According to r²SCAN+D3(BJ)-ATM, the (010) surface of Te₃TiZr (space group P2₁/m, monoclinic) (film thickness 3.8 Å) has a specific surface energy of 0.60 J m-2.
At the MS-B86bl level, Nb4B2SnS (space group P-6m2) shows a density of states N(E) averaged over approximately EF ± 0.2 eV of 0.383 states/eV per atom.
According to v2-sregTM, Co₂IrNi₃W₂ (space group Pm, monoclinic) has a density of states N(E) averaged over approximately EF ± 0.4 eV of 0.817 states/eV per atom.
According to DFT (LDA), P substituting for As in CaMn2As2 (space group P-3m1) (1 in 12) has a net spin magnetic moment per cell of 0.002 Bohr magnetons and a largest atomic spin magnetic moment of 4.209 Bohr magnetons.
According to DFT-PBEsol, Fr₂S₂Te (space group Cmc2₁, orthorhombic) has a Debye temperature from elastic constants of 124.3 K.
According to DFT (r2SCAN), Cs₂InO₄Sc (space group P2/m, monoclinic) has a V/N of 16.7 Å3/atom.
According to TM, the (100) surface of TlSbO4 (space group Cmmm) (10.3 Å film) has a calculated electronic band gap of 0.00 eV.
According to TPSSh, GaInS₅Te (space group P1, triclinic) has a calculated electronic band gap of 2.70 eV.
At the hybrid DFT (HSE06) level, the (110) surface of Y4AgZn (space group P4/mmm) (7.5 Å film) shows a calculated electronic band gap of 0.00 eV.
According to DFT (LDA), Cl₃V (space group C2/m, monoclinic) has a density of states N(E) averaged over approximately EF ± 0.2 eV of 0.980 states/eV per atom, a spin polarization ratio near the Fermi energy of 100 % and a largest atomic spin magnetic moment of 1.794 Bohr magnetons.
At the rev-vdW-DF2 level, MoS₂Se₂Te₂W₂ (space group Cm, monoclinic) (remark: doubtful) shows an effective mass of electrons of 0.60 m0.
According to DFT-PBEsol, MnPRb (space group P4/nmm, tetragonal) (remark: doubtful: the run may have ended in a false, metastable or unconverged electronic or spin state) has a length of lattice vector a of 3.771 Å. Measurements on MnPRb (P4/nmm) find a = 4.284 Å (292 K, neutron powder diffraction).